DFT results

Ta substituting for Zr in SrZrO3 (Pnma) (1 in 8) was studied in r²SCAN+D3(BJ), where its calculated max. energy gap near EF equals 4.095 eV and its calculated energy separation between the highest filled and lowest empty states equals 0.000 eV.
Within GW (G0W0 from r²SCAN), TiMnO4 (P21/c) is found to have a calculated max. energy gap near EF of 2.023 eV and a calculated energy separation between the highest filled and lowest empty states of 2.023 eV.
Germanium substituting for phosphorus (Ge_P) in ordered Ga0.25Al0.75P0.25As0.75 (P3m1) (1 out of 4) was studied in HSE06, where its calculated max. energy gap near EF equals 1.717 eV and its calculated energy separation between the highest filled and lowest empty states equals 0.000 eV.
Within WC, SrMnF5 (C2/c) (remark: not the ground state) is found to have a calculated max. energy gap near EF of 0.776 eV and a calculated energy separation between the highest filled and lowest empty states of 0.128 eV.
Within HISS, As substituting for Se (site 1 of 5) in Mg2Cd3Se5 (Cm) (1 in 15) is found to have a calculated max. energy gap near EF of 1.082 eV, a calculated energy separation between the highest filled and lowest empty states of 0.985 eV, a M_tot per cell of 1 μ_B and a maximum spin magnetic moment on a single atom of 0.398 μ_B.
Sc substituting for Te in a sheet of Te2As2Se (1 in 24) was studied in HSE06 (remark: doubtful: the cells may differ in a second way, such as a distortion that only some of them made, so their differences needn't come from the stated change), where its calculated max. energy gap near EF equals 0.962 eV.
γ-Ni2SiO4 was studied in HSE06 (remark: doubtful: two programs disagree under PBEsol), where its calculated max. energy gap near EF equals 4.652 eV and its calculated energy separation between the highest filled and lowest empty states equals 4.652 eV.
Neutral antisite vanadium on the scandium sublattice in ScVO4 (P2/c) (calculated in a cell of 48 atoms) was studied in r²SCAN+D3(BJ) (remark: doubtful), where its calculated max. energy gap near EF equals 1.497 eV. When undoped ScVO4 (I41/amd) is measured, the optical gap is 3.49 eV (77 K, lowest band of the luminescence excitation spectrum).